DFT results

When Rb₂Ra₂S₂O in Cm, monoclinic is calculated with r²SCAN+D4, the mixing energy relative to Rb₂Ra₂O₃ and Rb₂Ra₂S₃ in the C2/m structure is 29.16 meV per atom. When Cu6SnWSe4S4 in Imm2 is calculated with hybrid DFT (HSE06), the first-shell W bond distance (max.) is 2.845 angstrom. When YCoSi in P4/nmm, tetragonal is calculated with DFT (PBEsol), the D(E) averaged from about 0.4 eV below to about 0.4 eV above E_F is 0.861 states/eV per atom, the DOS spin polarization near E_F is 3.78 % and the maximum site-projected spin moment is 0.047 Bohr magnetons. We ran DFT (PBEsol) on BaSrZnN2 in I4mm and found that its volume is 20.3 Å³ per atom. We ran DFT (PBEsol) on Nb₅Sn in Cmmm, orthorhombic and found that its calculated electronic band gap is 0.00 eV. We ran DFT (PBEsol) on Sc₂GeC in R3m, rhombohedral and found that its calculated electronic band gap is 0.00 eV. We ran hybrid DFT (HSE06) on MoO3-II in P21/m (+1.5% uniaxial strain along [001]) and found that its calculated minimum direct band gap is 4.222 eV. As measured, MoO3 (orthorhombic alpha-MoO3, Pnma) has a smallest direct gap of 3.2 eV (nanostructure, diffuse reflectance spectroscopy). We ran r²SCAN+D3(BJ) on SnBr₂I₂ in C2/c, monoclinic and found that its shortest center-to-vertex distance in the Br coordination polyhedron is 2.475 angstrom and its first-shell Br bond distance (max.) is 2.475 angstrom. When W₂N in R3̄m, rhombohedral (under 8 GPa) is calculated with DFT (PBEsol), the volume is 11.7 Å³ per atom. We ran MACE-MPA-0 (machine-learned potential) on Al₂PtPd in P4/mmm, tetragonal and found that its lowest optical-branch frequency at the BZ center (negative for an imaginary mode) is 75.14 1/cm. When α-Ta (ε_[001] = +1%, uniaxial) is calculated with DFT (r2SCAN), the (ρλ)_ab is 4.301 10⁻¹⁶ Ω m², the ρ_0 × λ (∥ c) is 4.449 10⁻¹⁶ Ω m², the total energy per atom referenced to zero strain is 0.555 meV per atom and the uniaxial tensile stress (negative in compression) is 1.194 GPa. When CoNi₅Mg₂C₂ in I4/mmm, tetragonal is calculated with SevenNet-0 (machine-learned potential), the volume is 11.1 Å³ per atom. We ran rVV10 on ordered W₀.₇₅Mo₀.₂₅Se₂ in P6̄m2, hexagonal (+1.2% equibiaxial strain in (0001)) and found that its volume is 21.8 Å³ per atom. When Sr₂OsGa in R3m, rhombohedral is calculated with DFT (PBEsol), the (ρλ)_ab is 20.31 10⁻¹⁶ Ω m², the ρ_0 × λ (∥ c) is 19.02 10⁻¹⁶ Ω m² and the polycrystalline Poisson's ratio ν (Hill average) is 0.334. When CuAu-ordered Ga₀.₅Al₀.₅As in P4̄m2, tetragonal (-2.25% equibiaxial strain in (100)) is calculated with DFT (r2SCAN), the calculated electronic band gap is 1.22 eV. When Rb₂AuBr in Fm3̄m, cubic is calculated with PET-MAD-S 1.6 (machine-learned potential), the speed of sound (longitudinal, polycrystalline) is 3.061 km/s, the isotropic aggregate V_S is 1.890 km/s and the Debye temperature derived from elastic moduli is 188.4 K.